Computed values

We ran r²SCAN on Sm2Ti3O9 (P-3c1) and found that its atomic volume is 12.0 Å³/atom.
As measured, RhO2 (P42/mnm) has a formation enthalpy of -245 kJ/mol (extrapolated from measurements at 850 to 1,050 K, at 298 K, from a solid-state electrochemical cell's emf). When RhO$_{2}$ (Pnma) is calculated with r2SCAN+rVV10, the formation energy is -0.91 eV atom⁻¹.
We ran r2SCAN+rVV10 on TbErBr3 (Pbam) and found that its density ρ is 5.52 g/cm3 and its energy relative to competing phases is 24 meV per atom.
We ran r2SCAN+rVV10 on K$_{2}$MgNb$_{2}$O$_{4}$F$_{6}$ (Fmm2) and found that its bulk modulus B is 69 GPa.
We ran the study of adsorption in HSE06+D4 (starting from r2SCAN's structures) on a (110)-oriented ZnAl$_{2}$SiAs$_{4}$ surface (Pmn2$_{1}$) and found that its HSE06+D4 adsorption energy of hydrogen is 0.57 eV.
When Ge$_{2}$SiP$_{4}$ (I$\bar{4}$2m) is calculated with LAK, the density ρ is 3.35 g/cm3 and the energy relative to competing phases is 48 meV per atom.
We ran r²SCAN on a (110)-oriented SrAl$_{3}$ surface (Cmcm) and found that its work function φ is 3.01 eV.
When Hf$_{3}$C$_{2}$Sb$_{2}$ (R$\bar{3}$m) is calculated with r²SCAN, the density ρ is 10.00 g/cm3, the energy relative to competing phases is 2 meV per atom, the cohesive energy per atom is 6.45 eV atom⁻¹ and the electronic DOS g(E$_{F}$) is 0.17 per eV per atom.
When AcRu$_{2}$Ge$_{2}$ (P4/nmm) is calculated with r²SCAN, the net magnetization is 0.00 μ_B/atom.
When Mo$_{2}$Tc$_{2}$C$_{3}$ (P$\bar{6}$m2) is calculated with r²SCAN, the bulk modulus B is 360 GPa.
When the Cu interstitial in Tl$_{2}$MgO$_{4}$ (P4$_{1}$22) is calculated with r²SCAN (remark: may include the filling of a band), the single-atom copper binding energy in the host is -0.92 eV.
We ran r²SCAN on Sr$_{2}$Si$_{5}$N$_{8}$ (Pmn2$_{1}$) and found that its bulk modulus B is 169 GPa.
When MoZn4In8Sn3Sb15Te (Pm) is calculated with HSE06, the computed band gap is 0.00 eV.
We ran r²SCAN on Fe$_{6}$AlGe (Pmmn) and found that its net magnetization is 1.86 μ_B/atom.
We ran r²SCAN on Ca$_{2}$Mg$_{2}$As$_{2}$Se (R$\bar{3}$m) and found that its computed band gap is 1.88 eV.
Measurements on MoO2 (P21/c) find a cohesive energy of 6.03 eV per atom (atomization enthalpy at 298 K, from measured heats, thermochemical cycle). Measurements on MoO2 (distorted rutile, P21/c) find a density of 6.47 g/cm³. When MoO2 (R3m) is calculated with r2SCAN+rVV10, the density ρ is 6.34 g/cm3 and the cohesive energy per atom is 5.95 eV atom⁻¹.
We ran HSE06 on La$_{2}$Se$_{2}$S (Pnma) and found that its computed smallest direct gap is 1.39 eV and its computed band-gap energy (incl. SOC) is 1.33 eV.
We ran r²SCAN on Rh$_{2}$ZnTe (R$\bar{3}$m) and found that its density ρ is 9.93 g/cm3, its energy relative to competing phases is 98 meV per atom, its cohesive energy per atom is 3.97 eV atom⁻¹ and its electronic DOS g(E$_{F}$) is 0.43 per eV per atom.
When Mn$_{4}$GeSi (P4mm) is calculated with r²SCAN, the largest atom-resolved magnetic moment is 3.74 μ_B, the J$_{s}$ is 0.00 T, the magnitude of the spin polarisation P at the Fermi energy is 0.00 % and the ferromagnetic stabilization energy relative to the lowest competing magnetic order is -25.9 meV per magnetic atom.
When the (-112) surface of NdTbGaAlO6 (P-1) (against: GaN) is calculated with r²SCAN (remark: 4f levels left out), the semilocal ionisation potential IP = E$_{vac}$ − E$_{V}$ is 7.20 eV and the EA (semi-local DFT) is 1.38 eV.
When a (102)-oriented CsIn$_{3}$Br$_{6}$ surface (Pnnm) is calculated with r2SCAN+rVV10 (remark: perhaps lowered by a distortion), the surface energy per unit area is 0.23 J/m2.
When the (100) surface of Zr3Ru2OsB3 (Pmma) is calculated with r²SCAN, the surface energy per unit area is 3.14 J/m2.
When MoO3 (Pnma) is measured, the density is 4.7 g/cm³ (298 K). When MoO3 (orthorhombic, Pnma) is measured, the cohesive energy is 2136 kJ/mol (atomization energy at 0 K). We ran r²SCAN on β′-MoO$_{3}$ (P2$_{1}$/c) and found that its density ρ is 4.46 g/cm3, its energy relative to competing phases is -33 meV per atom and its cohesive energy per atom is 5.61 eV atom⁻¹.
We ran r²SCAN on KGe$_{2}$TaO$_{7}$ (P$\bar{3}$1c) and found that its formation energy is -2.29 eV atom⁻¹.
When KTi3Sb5 (P6/mmm) is calculated with r2SCAN+rVV10, the formation energy is -0.47 eV atom⁻¹.
When Ni$_{3}$Cu$_{2}$Al$_{5}$ (R$\bar{3}$m) is calculated with r²SCAN, the atomic volume is 12.1 Å³/atom.
We ran r2SCAN+rVV10 on Ga$_{3}$SbAs$_{2}$ (Imm2) and found that its net magnetization is 0.00 μ_B/atom.
When Ti$_{4}$Fe$_{5}$Sb$_{4}$ (P$\bar{4}$3m) (compare: mixture) is calculated with PBEsol, the PBEsol equilibrium volume is 15.54 Å³/atom, the energy of formation ΔE$_{f}$ (GGA-PBEsol) is -0.406 eV atom⁻¹ and the highest PBEsol on-site magnetic moment is 0.00 μ_B.
We ran r2SCAN+rVV10 on CsSn$_{3}$Se$_{6}$ (P$\bar{3}$1m) and found that its formation energy is -0.64 eV atom⁻¹.
We ran PBEsol on Mg$_{4}$Pd$_{7}$Bi (P4/nmm) and found that its shear modulus is 31 GPa and its Young's modulus E is 81 GPa.
When Li on Mg's site in Cs4Mg3Cd3Te8 (I222) is calculated with the study of a defect (r2SCAN+rVV10, against HSE06's band edges, with one trapped carrier's self-interaction removed), the E$_{f}$(defect) at E$_{F}$ = (E$_{V}$ + E$_{C}$)/2 for the most favorable chemical potentials is 0.01 eV.
We ran r²SCAN on B2 YRh (Pm-3m) and found that its shear modulus is 35 GPa and its Young's modulus E is 96 GPa.